First-principles data

We ran HSE06@PBE on PbHgSSe (space group R3m, #160) and found that its calculated bandgap energy is 0.91 eV.
We ran HSE06@PBE on CdMg3S3Te (space group P3m1, #156) (+1% (0001) biaxial strain) and found that its calculated bandgap energy is 1.81 eV.
When Hf2Zr2N3 (space group R3m, #160) (-1.5% (10-10) biaxial strain) is calculated with AM05, the calculated bandgap energy is 0.00 eV.
We ran HSE06 hybrid DFT on BaSrTi2O6 (space group Pmm2) and found that its calculated bandgap energy is 3.47 eV. When Ba0.5Sr0.5TiO3 (alloy, Pm-3m) is measured, the optical gap is 3.2 eV (film, spin-coated at 8000 rpm on Si(100), annealed 850 C, reflectance Tauc plot).
We ran DFT (PBE) on a 2D form of PtZrTiS6 and found that its calculated bandgap energy is 0.92 eV.
We ran HSE06@PBE on In2SeS (space group P-6m2) (-0.8% biaxial strain in the (0001) plane) and found that its calculated bandgap energy is 1.35 eV.
We ran LDA (VWN) on TaWS3Te (space group P3m1) and found that its calculated bandgap energy is 0.00 eV.
When Mg2GeSnO6 (space group R3, #146) is calculated with DFT (PBE), the calculated bandgap energy is 3.26 eV.
When ordered Sn0.5Ge0.5Te (space group Pm, #6) is calculated with DFT (PBE), the calculated bandgap energy is 0.17 eV.
We ran HSE06 hybrid DFT on GeS (space group Pnma, #62) (in the GeSe lattice) and found that its calculated bandgap energy is 2.11 eV. In experiments on unstrained GeS (orthorhombic, Pnma), the band gap is 1.8 eV.
We ran DFT (PBEsol) on LaCuOS (space group P4/nmm, #129) and found that its calculated bandgap energy is 1.56 eV. When it is measured, the band gap is 3.14 eV (tetragonal, direct).
We ran HSEsol on Ba3Ru2SnO9 (space group Cmmm, #65) and found that its calculated bandgap energy is 0.00 eV.
When Na4PbO4 (space group P-1, #2) is calculated with mBJ, the calculated bandgap energy is 3.41 eV.
We ran HSEsol on Te4Se5 (space group P1) (-1.5% biaxial strain in the (100) plane) and found that its calculated bandgap energy is 0.53 eV.
We ran GLLB-SC on CuGaAsBr (space group I2_12_12_1, #24) (-0.75% [100] uniaxial strain) and found that its calculated bandgap energy is 0.72 eV.
We ran r2SCAN meta-GGA on Sr2HgB2O6 (space group R-3m, #166) (in the Ba2HgB2O6 lattice) (remark: doubtful) and found that its calculated bandgap energy is 1.66 eV.
When CuInSSe (space group R3m) is calculated with HSE06 hybrid DFT, the calculated bandgap energy is 0.32 eV. When CuInSSe (alloy, I-42d) is measured, the band gap is 1.2 eV.
When Ca3P2 (space group P-3m1, #164) (-1% [11-20] uniaxial strain) is calculated with DFT-LDA, the calculated bandgap energy is 0.97 eV.
We ran GW (G₀W₀@PBE) on β-NaS and found that its calculated bandgap energy is 2.87 eV.
When Ba2NdSbO6 (space group R-3) (-3.6% uniaxial strain along [0001]) is calculated with DFT (PBEsol) (remark: doubtful), the calculated bandgap energy is 0.48 eV.
We ran HSE06@PBE on ordered CdS0.5Se0.5 (space group P3m1, #156) (P3m1-type order, 33% pairs of dissimilar atoms) and found that its calculated bandgap energy is 1.56 eV.
When Si2GeO6 (space group C222) (+3% biaxial strain in the (100) plane) is calculated with PBE0@PBE, the calculated bandgap energy is 6.75 eV.
When Cd2HgZn3Se6 (space group P3m1) is calculated with HSE06@PBE, the calculated bandgap energy is 1.06 eV.
We ran HSE06 hybrid DFT on Nb2O5 (space group Pbam, #55) (biaxially strained by +1.5% in the (001) plane, cell otherwise fixed) and found that its calculated bandgap energy is 3.79 eV. When unstrained Nb2O5 (U3O8 type) is measured, the band gap is 3.3 eV.
We ran HSE06@PBE on ordered AlSb0.25As0.75 (space group P-43m, #215) and found that its calculated bandgap energy is 1.34 eV.
We ran DFT (PBE) on Co2RuAl (space group Fm-3m, #225) (in the Co2FeAl lattice) and found that its calculated bandgap energy is 0.00 eV.
We ran HSE06@PBE on α-ZnCl2 and found that its calculated bandgap energy is 5.43 eV.
When NaZnHCl2 (space group Pmmm, #47) is calculated with HSE06@PBE, the calculated bandgap energy is 3.53 eV.
We ran SCAN on PbCaSn2O6 (space group I-42m, #121) and found that its calculated bandgap energy is 2.24 eV.
We ran r2SCAN+rVV10 on WO2Cl2 (space group Pmc2_1, #26) (-2% [100] uniaxial strain) and found that its calculated bandgap energy is 2.12 eV. In the lab, unstrained WO2Cl2 (Cc) shows a band gap of 2.8 eV (UV-vis diffuse reflectance).
When 2H-SnS2 (biaxially strained by -2.4% in the (0001) plane, cell otherwise fixed) is calculated with GW (G₀W₀@PBE), the calculated bandgap energy is 2.19 eV. Measurements on unstrained SnS2 (hexagonal, P-3m1) find a band gap of 2.22 eV (300 K).
When SbSe3 (space group P4/mmm, #123) (shear strain of +5.4% between the [001] and [100] directions) is calculated with DFT (PBE), the calculated bandgap energy is 0.00 eV.